1. cubic Sc2O3 (space group Ia-3), Lu substituting for Sc (site 1 of 2), 1 in 16: r2SCAN-L (remark: doubtful: it includes the strain energy of another functional's geometry) energy of substitution 0.2 eV
2. TiCrCo2 (space group P4/mmm), neutral Co-on-Cr antisite, 32-atom cell: r2SCAN (remark: doubtful) density of states within about 0.4 eV of the Fermi energy 0.493 states/eV per atom, spin polarization near the Fermi level 42.38 %, net spin magnetic moment per cell 33.06 Bohr magnetons, highest spin moment of any atom 2.550 Bohr magnetons
3. manganese dioxide (space group Pnnm, #58), neutral interstitial fluorine atom (F_i), 24-atom cell: HSE06 net spin magnetic moment per cell 1 Bohr magnetons, highest spin moment of any atom 2.882 Bohr magnetons
4. β-tungsten diphosphide, tin substituting for phosphorus (Sn_P) (4-fold site), 1 in 24: PBEsol density of states within about 0.4 eV of the Fermi energy 0.223 states/eV per atom
5. Nb8Ru (space group I4/mmm): PBEsol (remark: without LO-TO splitting) highest Γ-point phonon frequency 228 cm⁻¹
6. ordered In0.75Al0.25As0.5Sb0.5 (space group C2, #5), zinc substituting for aluminum (Zn_Al), 1 in 5: PET-OMat-S (machine-learned potential) energy of substitution 0.5 eV
7. TiTa5 intermetallic (space group P2_1/m, #11), (100) facet, 10.7 Å film: N12 (remark: doubtful: it includes the strain energy of another functional's geometry) surface formation energy 3.0 J/m^2
8. Cs2CaCd2S4 (space group C2/m), (010) surface, 4.2 Å film: PBEsol surface formation energy 0.5 J/m^2
9. LaPt6Ga4 intermetallic (space group P-6m2, #187), mercury substituting for gallium (Hg_Ga) (9-fold site), 1 in 12: HISS density of states within about 0.4 eV of the Fermi energy 0.331 states/eV per atom
10. Nb10Ge7 (space group P-31m), (11-20) surface, 7.8 Å film: r2SCAN surface formation energy 2.2 J/m^2
11. MgCoZn11 intermetallic (space group P-1, #2), indium substituting for zinc (In_Zn) (next to 1 Co, 2 Mg and 9 Zn), 1 in 22: mBEEF density of states within about 0.4 eV of the Fermi energy 0.342 states/eV per atom
12. Sc4Ru3Pd intermetallic (space group P4/mmm, #123), neutral vacant ruthenium site (Vac_Ru) (site 3 of 3), 32-atom cell, from the pure elements: HSE06 (remark: doubtful: it includes the strain energy of another functional's geometry) formation energy 1.9 eV
13. Sc3Pd2In3 intermetallic (space group P-62m, #189), (10-10) facet, 19.2 Å film: r2SCAN vacuum work function 3.6 eV
14. In3GaPAs3 (space group P3m1): r2SCAN theoretical largest energy gap near the Fermi level 0.210 eV, theoretical electronic gap between occupied and empty levels 0.210 eV
15. titanium platinum selenide TiPtSe4, nanosheet: vdW-DF3-opt1 electron affinity 5.0 eV
16. Hf4 Se9 Sn1 Te1 (space group Cm, #8), nanosheet, 2 layers: LDA density of states within about 0.2 eV of the Fermi energy 0.135 states/eV per atom
17. S3 Se1 Ta1 W1 (space group P1, #1), phosphorus substituting for selenium (P_Se) (next to 2 Ta and 1 W), 1 in 4: r2SCAN+D3(BJ) energy of substitution 1.6 eV
18. Rh4CuZn3 intermetallic (space group I4/mmm, #139): r2SCAN density of states within about 0.4 eV of the Fermi energy 1.017 states/eV per atom
19. ZnAl2Se4 (space group I-42m), Mg substituting for Al, 1 in 10: r2SCAN energy of substitution 0.8 eV
20. gold indium silicide Au4InSi (space group P-1, #2), (100) facet, 8.9 Å film: PBEsol (remark: doubtful: the cells may differ in a second way, such as a distortion that only some of them made, so their differences needn't come from the stated change) surface formation energy 0.8 J/m^2
21. TiRh5Zn2 (space group I4/mmm): r2SCAN+SOC density of states within about 0.4 eV of the Fermi energy 0.599 states/eV per atom
22. ordered CaZnSi0.5Ge0.5 (space group P-6m2, #187), neutral vacant calcium site (Vac_Ca), 24-atom cell, from the pure elements: PBEsol formation energy 3.3 eV
23. magnesium zinc oxide MgZn2O3 (space group I4/mmm, #139), mercury substituting for zinc (Hg_Zn), 1 in 10: mBJ theoretical largest energy gap near the Fermi level 2.418 eV, theoretical electronic gap between occupied and empty levels 2.418 eV; vs observed: MgZn2O3 (alloy, P63mc): band gap = 3.99 eV (film, optical transmission)
24. SrCaCo4B4 (space group F222): HSE06 theoretical bandgap energy 0.0 eV
25. Ca5 Mg1 S5 Te1 (space group Cm, #8): r2SCAN hole conductivity effective mass (directional harmonic mean) 0.545 m_0, E_mix (ref. Ca5MgS6 and Ca5MgTe6, both C2/m) 39.64 meV atom⁻¹
26. PtCu5 (space group Cm), neutral Cu-on-Pt antisite, 36-atom cell, Cu-rich: r2SCAN formation energy 0.0 eV
27. Zn2TiO4 (space group P4322), V substituting for Ti, 1 in 4: r2SCAN net spin magnetic moment per cell 1 Bohr magnetons, highest spin moment of any atom 0.851 Bohr magnetons
28. F2 O9 Pb2 Ti4 (space group C2/m, #12), neutral vacant oxygen site (Vac_O) (site 4 of 5), 34-atom cell, from the pure elements: SevenNet-0 (machine-learned potential) formation energy 5.0 eV
29. strontium iodide SrI4 (space group P-1, #2), neutral vacant strontium site (Vac_Sr), 30-atom cell, Sr-rich: PET-OMat-S (machine-learned potential) formation energy 6.2 eV
30. LiAlP2S6, Pb substituting for P in a sheet, 1 in 8: PBEsol electron affinity 6.1 eV
31. F1 Nb1 O3 Rb2, thin film exposing the (100) face, about 10 Å thick, with K for the outermost Rb: HSEsol ionisation energy 5.1 eV
32. strontium monogermanide, thin film exposing the (001) face, about 10 Å thick, with Ca for the outermost Sr: HSE06 (remark: doubtful: this k-mesh is coarse for a metal) vacuum work function 3.6 eV